DFT results

Formula	Space group	System	Method	Remark	Result	observed
tetragonal SnTe2	I4/mcm	-	r2SCAN-L	-	calculated band gap E_g 0.0 eV	-
tetragonal CdBaAsF	P4/nmm	+1.5% axial strain in the [001] direction	PET-MAD-S 1.6 (machine-learned potential)	-	volume 24 Å^3/atom	-
C3H9Br2ITe	C2/c	-	BEEF-vdW	doubtful: it includes the strain energy of another functional's geometry	ΔE_f -0.2 eV atom⁻¹	-
tetragonal Al5CoNi4	P4/mmm	-	HSE06	-	bulk modulus 177 GPa	-
tetragonal ZnPt4Fe	P4/mmm	-	PET-OMat-S (machine-learned potential)	-	ΔE_f -0.3 eV atom⁻¹	-
cubic YPo	Fm-3m	-	HSE06	-	volume 31 Å^3/atom	volume = 30.53 Å³/atom (diffraction)
tetragonal ZnMgC	P4_2/mmc	-	RPA@r2SCAN	-	total-energy difference E − E(ordered F-43m) 75.09 meV atom⁻¹	-
triclinic C6H8N10O10	P-1	-	B3PW91	-	calculated smallest valence-to-conduction band gap at the same k-point 3.953 eV	-
hexagonal Ga3Pd2RhY3	P-62m	-	PET-OMAD-S (machine-learned potential)	-	single-crystal elastic constant C44 45.94 GPa; polycrystalline Poisson's ratio ν (Hill average) 0.349; longitudinal sound velocity v_l (polycrystalline) 4.299 km s⁻¹; transverse wave speed c_T in a polycrystalline solid 2.072 km s⁻¹; Θ_D (elastic) 260.6 K	-
monoclinic S	C2/c	at 4 GPa	HSE06+D3	-	volume 21 Å^3/atom	S (Fddd) at ambient pressure: volume = 25.52 Å³/atom (diffraction)
Cu2CdGeS2Te2	Fmm2	+1.5% uniaxial strain along [001]	PBEsol	-	volume 24 Å^3/atom	-
tetragonal Cd4PbSe5	I-4	-	PBEsol	-	ρ 5.798 g cm⁻³; average nearest-neighbor distance ⟨d_NN⟩ 2.669 Å; lattice parameter along the a axis 9.816 Å; c-axis lattice parameter 6.252 Å; average Pb-site bond length (4 nearest neighbors) 2.919 Å	-
orthorhombic AlIn3P2Sb2	Amm2	-	PET-MAD-S 1.6+D3(BJ) (machine-learned potential)	-	volume 28 Å^3/atom	-
tetragonal Cu2BaO2	I4_1/amd	-	GW (G₀W₀@r2SCAN)	-	calculated band gap E_g 2.0 eV	-
Ge4Sn4S2Te5Se	P2/m	-1.5% biaxial strain in the (001) plane	PBEsol	-	volume 25 Å^3/atom	-
rhombohedral GaS	R-3m	at 2 GPa	rSCAN	-	hole effective mass (harmonic mean over directions) 0.405 m₀	-